r²SCAN run on NpIr2Si2 [P4/nmm], (100) surface, 8.2 Å film (remark: not the ground state) finished: density of states within about 0.2 eV of the Fermi level = 0.852 states/eV per atom, spin polarisation near the Fermi level = 51.47 %, largest spin moment on one atom = 3.745 μB
PBEsol+DMFT run on Co6Fe3Mn2Ge [Immm, #71] finished: largest lasting moment of a d shell in the paramagnet = 3.391 μB, largest instantaneous moment of a d shell = 3.586 μB
r²SCAN run on Ni5FeMn4 [C2/m, #12] finished: energy of formation = -0.23 eV per atom
r²SCAN run on PtBa3O4 [I4/mmm, #139], neutral missing Ba atom (v_{Ba}) (4-fold site), 32-atom supercell finished: mean outward shift of the defect site's first shell of neighbours = 0.033 Å, largest shift of a host atom = 0.249 Å
vdW-DF3-opt2 run on vanadium aluminium carbide MAX phase [P63/mmc, #194] finished: density of states within about 0.4 eV of the Fermi level = 0.559 states/eV per atom
GW (G0W0@PBEsol) run on Ge4SeTe3 [Cm, #8], neutral Se-on-Te antisite defect (Se_{Te}) (site 1 of 2), 24-atom supercell finished: calculated widest gap near the Fermi level = 0.405 eV, calculated gap between filled and empty levels = 0.405 eV
GGA-PBEsol run on ZnCdMgSe3 [P3m1, #156], (11-20) slab, film thickness 8.3 Å finished: ionization potential = 5.87 eV
HSE run on Cu2HgSiS2Te2 [C2], Zn substituting for Cu, 1 in 8 (remark: doubtful) finished: substitution energy = 0.44 eV
GGA-PBEsol run on TiTa6Nb2 [P-3m1], (11-20) surface, 4.6 Å film finished: work function = 4.62 eV
GGA-PBEsol run on Cs4ZnAs2 [R-3m] finished: calculated smallest direct gap = 1.067 eV
HSE run on ZnCu14Au [Amm2, #38], neutral N interstitial (N_{i}), 48-atom supercell finished: density of states within about 0.4 eV of the Fermi level = 0.216 states/eV per atom
GGA-PBEsol run on La8Sb5Te [I-4, #82], neutral missing Sb atom (v_{Sb}) (site 1 of 2), 28-atom supercell finished: density of states within about 0.4 eV of the Fermi level = 0.999 states/eV per atom
r2SCAN+SOC run on Pt3AuSb8 [R-3], Sn substituting for Sb (next to 1 Au, 2 Pt and 1 Sb), 1 in 16 (remark: doubtful: it includes the strain energy of another functional's geometry) finished: substitution energy = -0.13 eV
r²SCAN run on SmN [Fm-3m] finished: net moment = 2.50 μB per atom [experiment: net moment 0.0175 μB/atom (roughly, with spin and orbital parts nearly cancelling)]
vdW-DF-cx run on Ca3Sr2Ba2 [R-3m, #166] finished: density of states within about 0.4 eV of the Fermi level = 1.467 states/eV per atom
PBEsol+D3(BJ) run on GaAlSeS [P-3m1], neutral S vacancy, 32-atom cell, from the pure elements (remark: doubtful: it includes the strain energy of another functional's geometry) finished: defect formation energy = 3.15 eV
r²SCAN run on Al5NP4 [I-4, #82], neutral missing P atom (v_{P}), 30-atom cell, chemical potentials of the pure elements finished: defect formation energy = 4.14 eV
mBEEF run on MgNb2Ir3 [P4/mmm], (101) surface, 11.3 Å film finished: work function = 4.22 eV
GGA-PBEsol run on ZrSc5N6 [C2/m, #12] finished: lowest optical phonon at the zone centre (negative if imaginary) = 205.5 cm⁻¹
PET-OMat-S (machine-learned potential) run on alpha′-Ag3In [Pm-3m], (311) surface, 5.0 Å film finished: surface energy = 0.68 J/m²
r2SCAN+SOC run on MgPb3Sn2S6 [P3m1], Ge substituting for Pb (site 1 of 3), 1 in 9 finished: substitution energy = 0.71 eV
r2SCAN+D3(BJ) run on Al4Ga4Te3Se5 [P3m1, #156], neutral missing Se atom (v_{Se}) (site 3 of 5), 48-atom supercell finished: calculated widest gap near the Fermi level = 0.509 eV, calculated gap between filled and empty levels = 0.509 eV
GGA-PBEsol run on Mg6AuBi2 [P-62m] finished: density of states within about 0.4 eV of the Fermi level = 0.268 states/eV per atom
GGA-PBEsol run on Ta2ZrC3 [C2/c, #15], (010) slab, film thickness 9.6 Å finished: density of states within about 0.2 eV of the Fermi level = 0.378 states/eV per atom
r²SCAN run on Ru4Zr5Sc [P4/mmm, #123], Na substitutional on Zr (Na_{Zr}) (site 3 of 3), site fraction 1/20 finished: density of states within about 0.4 eV of the Fermi level = 0.689 states/eV per atom
HSE03 run on TlMoOCl4, P substitutional on O (P_{O}) in a sheet, site fraction 1/4 finished: calculated widest gap near the Fermi level = 1.835 eV, calculated gap between filled and empty levels = 1.835 eV, net spin moment of the cell = 3 μB, largest spin moment on one atom = 0.470 μB
DFT-LDA run on ZnCd2SeTe2 [I-4m2, #119], neutral Te-on-Se antisite defect (Te_{Se}), 30-atom cell, chemical potentials of the pure elements (remark: doubtful: it includes the strain energy of another functional's geometry) finished: defect formation energy = 0.14 eV
r²SCAN run on CdZnCu4Ge2Se8 [Amm2, #38] finished: mean distance from Cd to its 4 nearest neighbours = 2.641 Å
r²SCAN run on IrFe5 [Cmmm, #65], (010) slab, film thickness 4.3 Å finished: surface energy = 2.66 J/m²
PET-OMAD-S (machine-learned potential) run on lanthanum yttrium sulfide (LaYS3) [P21/m, #11], (100) slab, film thickness 15.6 Å finished: surface energy = 0.47 J/m²
GGA-PBEsol run on MoWNb [I4mm, #107], (110) slab, film thickness 11.2 Å finished: surface energy = 3.08 J/m²
PET-OMAD-S (machine-learned potential) run on CaMg8Rh4 [C2/m], neutral Mg vacancy (next to 1 Ca, 5 Mg and 4 Rh), 26-atom cell, from the pure elements finished: defect formation energy = 0.86 eV